When Mg13RuRh6Cu21In [R3] is calculated with r2SCAN, the cell volume per atom is 14.5 A^3/atom. When AlGa₃Sm₄Sr₄O₁₆ [P1] is calculated with rev-vdW-DF2, the cell volume per atom is 13.8 A^3/atom. When Cs2Na [P63/mmc] is calculated with r2SCAN+rVV10, the cell volume per atom is 89.9 A^3/atom. We ran r2SCAN on HfTl₂O₃ [Pnma] and found that its cell volume per atom is 17.8 A^3/atom. We ran r2SCAN on YS2 [P21/c] and found that its cell volume per atom is 20.2 A^3/atom. We ran r2SCAN+rVV10 on Ag₂Te₂S [C2/m] and found that its cell volume per atom is 26.8 A^3/atom. We ran r2SCAN on Ti₇Hf [P6̄m2] and found that its cell volume per atom is 17.9 A^3/atom. We ran r2SCAN+U on NaVO3 [R3m] and found that its cell volume per atom is 10.9 A^3/atom. Experiment gives NaVO3 (Cc) a volume of 13.74 Å³/atom (diffraction). When Cu₂₄AgDy₄Na₃O₃₂ [Im3̄] is calculated with r2SCAN+U, the cell volume per atom is 10.7 A^3/atom. When Ni7Si16 [Fm-3m] (no spin) is calculated with r2SCAN, the cell volume per atom is 13.3 A^3/atom. We ran r2SCAN+rVV10 on GdCe₄Rb₇S₁₂ [P2/m] and found that its cell volume per atom is 29.4 A^3/atom. When NbCoSi2 [Pbam] is calculated with r2SCAN, the cell volume per atom is 13.0 A^3/atom. When IrRu₂W [Ama2] is calculated with r2SCAN, the cell volume per atom is 14.2 A^3/atom. We ran r2SCAN+U+rVV10 on Fe2O(NO3)4 [Fdd2] and found that its cell volume per atom is 12.3 A^3/atom. When Zr₃Ga₄O₁₂ [C2/m] is calculated with HSE06, the cell volume per atom is 12.2 A^3/atom. When Cd₂Hf₃B₄ [P3̄m1] is calculated with r2SCAN, the cell volume per atom is 13.7 A^3/atom. When MoTaSi₂N₅ [R3m] is calculated with r2SCAN, the cell volume per atom is 10.6 A^3/atom. We ran r2SCAN+rVV10 on Sn₁₅CsTe₁₅I [P1] and found that its cell volume per atom is 33.4 A^3/atom. We ran r2SCAN on Cu₂Fe₁₃Si₄ [Cmmm] and found that its cell volume per atom is 11.3 A^3/atom. We ran r2SCAN on Cr2O3 [R-3c] and found that its cell volume per atom is 9.6 A^3/atom. Experiment gives it a volume of 9.66 Å³/atom (diffraction). We ran r2SCAN on Al₃Dy₅O₁₂ [Ia3̄d] and found that its cell volume per atom is 12.4 A^3/atom. We ran HSE06 on Lu₂O₃ [R3̄c] and found that its cell volume per atom is 13.7 A^3/atom. Experimentally, Lu2O3 (I213) has a volume of 14.02 Å³/atom (diffraction). We ran r2SCAN on InW₉As₂ [P4/mmm] and found that its cell volume per atom is 17.0 A^3/atom. We ran r2SCAN on K3Fe2Co10As36 [P1] and found that its cell volume per atom is 16.8 A^3/atom. When Cr₂FeN₃ [C2/m] is calculated with r2SCAN, the cell volume per atom is 9.0 A^3/atom. We ran r2SCAN on MoTa₂N₃ [P6̄2m] and found that its cell volume per atom is 10.6 A^3/atom. We ran r2SCAN on IrRhP [Fm3̄m] and found that its cell volume per atom is 14.1 A^3/atom. When HfCu₂AgLiTe₂S₂ [Cmm2] is calculated with r2SCAN, the cell volume per atom is 23.8 A^3/atom. When MoBa₃O₆ [P1] is calculated with r2SCAN, the cell volume per atom is 16.2 A^3/atom. When Cu₆DyNaO₈ [Pm3̄] is calculated with r2SCANh, the cell volume per atom is 10.5 A^3/atom. When SnZnP₂ [Pmc2₁] is calculated with r2SCAN, the cell volume per atom is 22.6 A^3/atom. We ran r2SCAN+rVV10 on LaPS [Pnma] and found that its cell volume per atom is 23.1 A^3/atom.